Formula, Symmetry, System, measured, Functional, Remark, Result
H–Si(CH2)–Si–F dimer at a strain of +0.5%, -, -, -, PBE, -, strain plus steric repulsion energy 1.26 eV per dimer; ionization potential 5.17 eV
ZrGeSi2, Cmcm, He in an interstitial position (He_i), -, r2SCAN, -, single-atom helium binding energy in the host -1.46 eV; lattice volume expansion due to a single helium interstitial 4.6 Å3; change in total magnetization of the cell upon insertion of one He atom 0.00 Bohr magnetons
RbCoS2(110) surface, C2/c, -, -, r2SCAN+rVV10, -, E_surf 0.28 J/m^2
spinel sodium molybdate, -, -, "optical gap 4.57 eV (absorption edge from [F(R)hv]^2 plot, UV-Vis diffuse reflectance)", evGW0 from r2SCAN, -, evGW0 direct band gap 7.83 eV
"GaAs with Be impurities at 10^19.72 cm⁻³, grown at 750 °C under conditions corresponding to 0.7 on a scale from anion-poor (0) to anion-rich (1)", -, -, -, VASP (PBEsol with hybrid band edges), -, log10 of the free hole concentration p in cm⁻³ 19.72; decimal logarithm of the compensation charge density in cm⁻³ 17.51; thermodynamic supersaturation -0.168 eV
"Ge, doped with 10^18.5 cm⁻³ Al, grown at 1100 °C", -, -, -, VASP (PBEsol), -, log10 of the free hole concentration p in cm⁻³ 18.89; acceptor level measured from the valence-band edge 0.00692 eV; thermodynamic supersaturation -1.20 eV
CaCdClF3, P4/nmm, ion: Mn2+, -, "a hybrid's calculation of manganese's light (HSE06 ΔSCF on r2SCAN+U's structure, scaled to measurement)", -, Eem(Mn²⁺) 2.30 eV
ScBe3AlC3(10-1) surface, P21/m, -, -, r2SCAN, -, E_surf 1.44 J/m^2
Pd5GeTe2, I4/mmm, -, -, r2SCAN+rVV10, -, formation energy per atom -0.37 eV/atom
Fe3CdAlB3, Cmcm, -, -, r2SCAN, the magnetic order is undecided, maximum local magnetic moment 2.01 Bohr magnetons; net magnetization 0.00 T; modulus of the electron spin polarization P(EF) 0.0 %; energy change from FM to the most stable non-FM ordering -3 meV per magnetic atom
RbMgScF6, F-43m, -, -, r2SCAN, -, stabilisation energy of the self-trapped hole relative to the delocalised hole 1.46 eV; hole polaron level depth (ε_pol − E_VBM) 3.35 eV
MgPtAu, Pnma, -, -, r2SCAN, -, density 14.20 g/cm3; energy relative to competing phases 53 meV/atom; cohesion energy 4.20 eV/atom; total DOS at the Fermi energy 0.32 per eV per atom
Nd2MgN2Se, P63/mmc, -, -, r2SCAN, -, density 6.35 g/cm3
Ca2BiF, P21/c, -, -, r2SCAN+rVV10, -, formation energy per atom -2.19 eV/atom
YBi3O4Cl4, Pmm2, -, -, r2SCAN+D4, -, average electron effective mass 0.36 mₑ
"Si: silicon with 3 Ag and 1 H added, structure fa8cc0", -, -, -, our DFT code (PBEsol), -, energy relative to the starting structure 0.17 eV
gallium(I) bromide, Fm-3m, -, -, r2SCAN+rVV10, -, formation energy per atom -0.46 eV/atom
orthorhombic nickel diselenide, -, -, -, r2SCAN+rVV10, -, net magnetic moment μ 0.00 μB/atom
AuThN, R-3m, -, -, HSE06, -, computed lowest direct bandgap 1.34 eV
lead metagermanate, R-3, -, -, r2SCAN, -, electron DOS mass 3.13 mₑ; m*e along the lightest axis 0.76 mₑ; electron effective mass in the heaviest direction 1.61 mₑ; splitting between the lowest and next conduction bands at the conduction band minimum 1.10 eV; hole density-of-states effective mass 1.27 mₑ; smallest principal effective mass of holes 0.95 mₑ
yttrium oxyselenide, P-3m1, -, -, r2SCAN, -, density 5.54 g/cm3; energy relative to competing phases -87 meV/atom; cohesion energy 6.71 eV/atom
"GaSb, doped with 10^18.93 cm⁻³ Cd, grown at 520 °C with anion share 0.5", -, -, -, VASP (PBEsol with hybrid band edges), -, log10 of the free hole concentration p in cm⁻³ 18.93; decimal logarithm of the compensation charge density in cm⁻³ 14.51; thermodynamic supersaturation -0.186 eV
TlSnF3, R3c, -, -, r2SCAN, -, average electron effective mass 0.95 mₑ
"Ag/Ag(100) (ε = +2%, T = 410 K, F = 100 ML/s)", -, -, -, PBE hop and exchange barriers with kinetic Monte Carlo, -, share of atoms swapped into the seed layer 0.0 %
NaThPb4, P4/mmm, -, -, r2SCAN+rVV10, -, formation energy per atom -0.30 eV/atom
Th2N2Te, I4/mmm, -, -, r2SCAN+rVV10, -, formation energy per atom -2.12 eV/atom
FrSbO3, R-3, -, -, HSE06+D3, -, formation energy per atom -1.60 eV/atom
In(HCO2)2(OH), I-42d, -, "volume 10.66 Å³/atom (298 K, diffraction)", r2SCAN, -, average volume per atom 10.8 Å^3/atom
TaSeS, P3m1, -, -, rev-vdW-DF2, -, interlayer sliding barrier 1.27 meV/Å²; energy barrier for interlayer sliding at the more resistant gap if two exist 1.72 meV/Å²
"HfO2: monoclinic HfO2 with 3 C and 1 Ti added, and 1 Hf and 1 O removed, in charge state +2, structure 029fd2", -, -, -, our DFT code (PBEsol), -, energy relative to the starting structure -1.17 eV
Ba3SrMg2Te2O12, R3m, -, -, a search for surface states (r2SCAN), -, computed energy depth to which empty surface states extend into the bandgap 0.37 eV; computed extent of occupied surface states into the band gap 0.16 eV; computed total in-gap energy width of surface states 0.52 eV
sodium tetrathiostannate, P-421c, -, -, HSE06, -, computed lowest direct bandgap 3.21 eV